Computed values

We ran rSCAN on orthorhombic Al$_{3}$GaN$_{4}$ (Amm2) (+1% uniaxial deformation along [100]) and found that its calculated E$_{g}$^dir is 3.938 eV. Experimentally, Al0.75Ga0.25N (alloy, wurtzite, P63mc) has a band gap of 5.25 eV (film, 300 K, deep-UV photoluminescence).
We ran RS-DDH on MoTe2 (P-6m2) (+3% biaxial strain in the (0001) plane) and found that its calculated E$_{g}$^dir is 1.163 eV. In experiments on MoTe2 (P63/mmc), the smallest direct gap is 1.06 eV (roughly, as the A exciton's energy, at an unstated temperature, by spectroscopic ellipsometry, on exfoliated multilayer flakes).